Simulation summary

Compound, Space group, System, Method, Remark, Result, lab value
tin mercury selenide (SnHgSe₂), R3m, -, LDA, -, m_h* (harmonic average over directions) 0.884 m₀; Hill shear modulus 13.26 GPa; Hill-averaged Young's modulus 33.06 GPa; elastic stiffness c11 39.49 GPa; elastic stiffness c12 14.20 GPa, -
C14 Be₂V, -, -, r²SCAN, -, electronic density of states near the Fermi level (within about 0.4 eV) 0.740 states/eV per atom, -
Bi₃O₄Cl, P4/mmm, at the lattice parameters of Bi₃O₄Br, HSE06, -, calculated band gap 2.12 eV, "Bi3O4Cl (C2/c): optical gap = 2.79 eV (at an unstated temperature, on a powder)"
3R delafossite YCuO₂, -, under uniaxial strain of -2% in the [112̄0] direction, HISS, -, calculated band gap 4.44 eV, unstrained YCuO2 (phase not stated): optical gap = 3.5 eV
MoSnS₂Se₂, Pm, -, rev-vdW-DF2, -, lowest Γ-point phonon frequency excluding acoustic modes (imaginary reported as negative) 68.05 cm-1, -
Ga₄PAsSb₂, R3m, P = 1.5 GPa, r²SCAN, -, lowest Γ-point phonon frequency excluding acoustic modes (imaginary reported as negative) 41.05 cm-1, -
cesium potassium bismuth fluoride (CsK₂BiF₆), R3, P = 1.5 GPa, evGW@r2SCAN, -, calculated lowest direct bandgap 8.713 eV, -
Cu₂HgCl₃I, P1, -, r²SCAN, -, volume 26.6 Å³/atom, -
intermetallic LiBaInBi₂, I4̄m2, -, r2SCAN+D3(BJ), -, electronic density of states near the Fermi level (within about 0.2 eV) 0.036 states/eV per atom, -
Nb2Mn3Sn, R-3m, on the lattice of Nb2Mn3Ge, HISS, -, magnetic moment per atom 2.02 μB per atom, -
ZrTiGe₂Si₂, C2/m, -, PBEsol, -, a-axis lattice constant 9.479 Å; unit cell dimension b 3.090 Å; cell length c 7.021 Å; ρ 5.912 g/cm^3; nearest-neighbor distance averaged over all atoms 2.732 Å; interaxial angle β in the conventional cell 111.6 deg, -
HgZn₄Te₃S₂, P1, -, HSE06, doubtful: it includes the strain energy of another functional's geometry, energy relative to the composition-weighted average of HgZn₄S₅ and HgZn₄Te₅ in their I4̄ forms 29.11 meV per atom, -
intermetallic Pt₅In, P6̄2m, -, PBEsol, -, volume 15.7 Å³/atom, -
palladium magnesium fluoride (PdMgF₆), R3̄, at the lattice parameters of PdZnF₆, r²SCAN, without LO-TO splitting, ω_max(Γ) 605 cm-1, -
MoP, Cmcm, -, r2SCAN+rVV10, -, formation enthalpy -0.39 eV atom⁻¹, -
KNaAsH, P3m1, -, r²SCAN, -, formation enthalpy -0.44 eV atom⁻¹, -
indium scandium aluminum nitride (InScAl₆N₈), P3m1, -, WC, doubtful: it includes the strain energy of another functional's geometry, formation enthalpy -1.28 eV atom⁻¹, -
ZnCdAlGa₃O₈, P1̄, -, r²SCAN, -, ω_max(Γ) of the simulation cell 709.4 cm-1; energy relative to the composition-weighted average of ZnCdGa₄O₈ and ZnCdAl₄O₈ in their C2/m forms -5.798 meV per atom, -
ZnGePAs, Cc, -, MS-PBEl, -, m_e* 0.07 m₀, -
Zn₅S₂SeTe₂, Cm, under biaxial strain of -2% in the (001) plane, HSE06, -, a-axis lattice constant 13.28 Å; unit cell dimension b 4.002 Å; cell length c 10.01 Å; ρ 5.140 g/cm^3; nearest-neighbor distance averaged over all atoms 2.411 Å; shortest bond length from Zn to its first coordination sphere 2.324 Å, -
magnesium zinc oxide (MgZnO₂), Pmmn, -, B1WC, -, calculated lowest direct bandgap 4.482 eV, "MgZnO2 (alloy, P63mc): band gap = 4.5 eV (film)"
intermetallic ZrTi₂CuCd₂, I4/mmm, at the lattice parameters of ZrTi₂CuIn₂, BEEF-vdW, doubtful: the cell isn't fully relaxed, calculated band gap 0.00 eV, -
2H-AuAlO2, P63/mmc, -, PBEsol, -, formation enthalpy -1.94 eV atom⁻¹, -
intermetallic BaPdGa, P6̄m2, -, vdW-DF3-opt1, -, formation enthalpy -0.62 eV atom⁻¹, -